1. ordered Cd$_{0.5}$Zn$_{0.5}$Ga$_{2}$O$_{4}$ [C2/m], +1% biaxial strain in the (001) plane: PBE+D3(BJ) calculated lowest direct bandgap 0.663 eV
2. ordered AlSe$_{0.5}$S$_{0.5}$ [P$\bar{6}$m2], -0.75% biaxial strain in the (0001) plane: r2SCAN+rVV10 calculated lowest direct bandgap 2.700 eV
3. Tl$_{2}$SrPbI$_{6}$ [C2/m]: mBJ calculated lowest direct bandgap 3.198 eV
4. Cs2YAsSe [P-6m2], +2% biaxial strain in the (0001) plane: r²SCAN calculated lowest direct bandgap 0.408 eV
5. Cd4S3Te [P3m1], -2.4% biaxial strain in the (0001) plane: PBEsol0 calculated lowest direct bandgap 0.886 eV
6. ZnLa$_{2}$TiO$_{6}$ [R$\bar{3}$]: GGA-PBE calculated lowest direct bandgap 3.079 eV [expt.: ZnLa2TiO6 (P21/c): band gap = 3.9 eV (powder, diffuse reflectance)]
7. BaSrTiPbO$_{6}$ [Pmm2]: HSE03 calculated lowest direct bandgap 2.632 eV
8. ordered Hf$_{0.25}$Zr$_{0.25}$Ti$_{0.5}$O$_{2}$ [Pmm2]: r2SCAN+D3(BJ) calculated lowest direct bandgap 2.701 eV
9. WMoS2Se2 [Pm]: GW (G0W0@PBE) calculated lowest direct bandgap 1.791 eV [expt.: WMoS2Se2 (alloy, P63/mmc): optical gap = 1.74 eV (nanostructure, UV-Vis absorbance)]
10. RbLuSe2 [R-3m], +3% uniaxial strain along [0001]: HSE calculated lowest direct bandgap 3.191 eV
11. ScInO3 [R3c]: GGA-PBE calculated lowest direct bandgap 2.583 eV
12. Ga$_{7}$P$_{5}$As$_{2}$ [R3m], +1.5% biaxial strain in the (10-10) plane: HSE calculated lowest direct bandgap 1.627 eV
13. BeZn3S4 [P3m1]: HSE06@PBE calculated lowest direct bandgap 3.914 eV
14. In$_{2}$AlP$_{2}$As [P3m1]: HSE06@PBE calculated lowest direct bandgap 1.366 eV
15. Hf2ZrTiO8 [Pm], +3% biaxial strain in the (001) plane, other dimensions held: vdW-DF-cx calculated lowest direct bandgap 2.952 eV
16. alpha-quartz silica [P3$_{1}$21], +0.75% biaxial strain in the (0001) plane: GGA-PBEsol calculated lowest direct bandgap 5.967 eV [expt.: unstrained SiO2 (P42/mnm): optical gap = 8.75 eV (single crystal, 290 K, optical absorption threshold)]
17. orthorhombic barium titanate: GW (G0W0@PBE) calculated lowest direct bandgap 4.588 eV [expt.: BaTiO3 (P4mm): smallest direct gap = 3.05 eV (298 K, optical absorption)]
18. PbBrI [R3m], +1.2% biaxial strain in the (0001) plane: GLLB-SC calculated lowest direct bandgap 4.134 eV
19. PdPt3Se3Te [Pm]: HSE calculated lowest direct bandgap 0.338 eV
20. rock-salt CaSe [Fm-3m]: LDA calculated lowest direct bandgap 2.911 eV [expt.: smallest direct gap = 4.9 eV (NaCl structure, 2 K, at X)]
21. BiSbSe$_{3}$, ultrathin sheet: r²SCAN calculated lowest direct bandgap 1.268 eV
22. PbFCl-type BaFCl, at 0.5 GPa: HSE06@PBE calculated lowest direct bandgap 6.854 eV
23. Sr2Hf2O5Te [I422], at 4 GPa: HSE06@PBE calculated lowest direct bandgap 2.913 eV
24. ZnSiN2 [P3m1], +3% biaxial strain in the (11-20) plane: HSE06@PBE calculated lowest direct bandgap 1.659 eV